DFT results

We ran DFT (PBEsol) on the (101) surface of Sc5RhAg4 (P4/mmm) (6.5 Å film) and found that its theoretical VBM–CBM gap is 0.00 eV.

We ran HSEsol on a slab model of the (010) surface of Sc5HfZn6 (approximately 14 Å thick, {110} in cubic notation, with yttrium replacing the outermost scandium) and found that its theoretical VBM–CBM gap is 0.00 eV.

We ran PBEsol+DMFT on TiAuIn (Cmcm) and found that its theoretical VBM–CBM gap is 0.00 eV.

We ran hybrid DFT (HSE06) on the (101) surface of IrPtSn4 (P4/mmm) (7.4 Å film) and found that its theoretical VBM–CBM gap is 0.00 eV.

When Al2MnWO8 (No. 65) is calculated with hybrid DFT (HSE06), the theoretical VBM–CBM gap is 1.97 eV.

When LaCoBN (P4/nmm) is calculated with BLYP, the theoretical VBM–CBM gap is 0.00 eV.

When ZrNAt (No. 59) is calculated with r2SCAN+D3(BJ), the theoretical VBM–CBM gap is 1.11 eV.

When the (001) face of BaZnSn2 (No. 63) (9.5 Å thick film) is calculated with HSE12s, the theoretical VBM–CBM gap is 0.00 eV.

We ran DFT (PBEsol) on the (101) face of ThCr2Si2-type BaRh2As2 (No. 139) (3.8 Å thick film) and found that its theoretical VBM–CBM gap is 0.00 eV.

We ran DFT (PBEsol) on Rh4Ni (No. 87) and found that its theoretical VBM–CBM gap is 0.00 eV.

We ran DFT (LDA) on the (001) surface of SrMgAu (Pnma) (4.5 Å film) and found that its theoretical VBM–CBM gap is 0.00 eV.

We ran hybrid DFT (HSE06) on the (100) face of Ni3Cu2Ga (No. 65) (5.5 Å thick film) and found that its theoretical VBM–CBM gap is 0.00 eV.

Experiment gives WO2Cl2 (Cc) a band gap of 2.8 eV (UV-vis diffuse reflectance). We ran HSE12s on WO2Cl2 (No. 9) and found that its theoretical VBM–CBM gap is 3.23 eV.

When HfTi3CN2 (No. 1) is calculated with hybrid DFT (HSE06), the theoretical VBM–CBM gap is 0.00 eV.

We ran hybrid DFT (HSE06) on a slab model of the (001) surface of ScNiAl2 (around 13 Å in thickness) and found that its theoretical VBM–CBM gap is 0.00 eV.

When the (010) surface of Ca2ScBiO6 (P21/c) (5.8 Å film) is calculated with DFT (PBEsol), the theoretical VBM–CBM gap is 1.54 eV.